Computed values

| crystal | space group | case | method | remark | calculated maximum gap around the Fermi energy [eV] | calculated gap between the highest occupied and lowest unoccupied levels [eV] | measured |
|---|---|---|---|---|---|---|---|
| InAl2As3 | C222 | P at the As position (next to 3 Al and 1 In), substitution level 1/12 | HSE | - | 2.057 | 2.057 | - |
| TeSe | C2 | neutral interstitial H, supercell size: 36 atoms | r²SCAN | - | 0.471 | 0.000 | undoped Se0.5Te0.5 (alloy, P3121): optical gap = 0.75 eV (approximate, nominal composition, optical absorption) |
| zinc-blende AlP | F-43m | As substituting for P, 1 in 27 | PBE+D3(BJ) | - | 1.614 | 1.614 | undoped AlP (F-43m): band gap = 2.45 eV (300 K) |
| Bi2Te3 | R-3m | neutral vacant Bi site, supercell size: 35 atoms | PBE+D4 | doubtful: the moment doesn't fit the electron count, so bands are partly filled on this k-mesh | 0.517 | 0.000 | undoped Bi2Te3 (rhombohedral tetradymite, R-3m): band gap = 0.15 eV (spectroscopy) |